Simulation summary

According to HSE06@PBE, a sheet of 4H-tin disulfide (3 layers) has a computed bandgap of 2.08 eV. In the lab, bulk SnS2 (4-layer polytype, P63mc) shows a band gap of 2.22 eV (optical absorption). At the optB88-vdW level, a sheet of rhombohedral indium monoselenide (3 layers) shows a valence band maximum below the vacuum level of 5.74 eV. According to DFT (r2SCAN), the SnGe (11-20) surface (R-3m) (8.6 Å film, hydrogen-capped) has a valence band maximum below the vacuum level of 4.62 eV. According to AM05, NbV5Sn2 (P-4m2) has an atomic volume of 15.4 Å3/atom. According to DFT (r2SCAN), the hexagonal close-packed lutetium (0001) surface (10.9 Å film) has an E_vac − E_F of 3.45 eV. In the lab, Lu (P63/mmc) shows a work function of 3.15 eV. At the DFT (PBEsol) level, aluminum-site silicon (SiAl) (site 1 of 3) in GaAl3As4 (R3m) (8.33% Si) shows an a-axis length of 4.017 angstrom, a length of lattice vector c of 39.19 angstrom, an average distance from the dopant site to its 4 nearest neighbors of 2.425 angstrom and an atomic volume change ΔΩ/Ω_0 of -0.205 %. According to PW91, a neutral indium-site vacancy (VIn) (next to 1 N) in In4NP2As (R3m) (32-atom cell) (remark: doubtful) has a net spin magnetic moment per cell of 1 μB. According to DFT (PBE), lithium-site sodium (NaLi) (site 4 of 5) in Li5PCl2 (P2/m) (1 in 20) has an a-axis length of 7.254 angstrom, a lattice constant b of 4.152 angstrom, a length of lattice vector c of 10.04 angstrom, an average distance from the dopant site to its 5 nearest neighbors of 2.738 angstrom and an atomic volume change ΔΩ/Ω_0 of 2.468 %.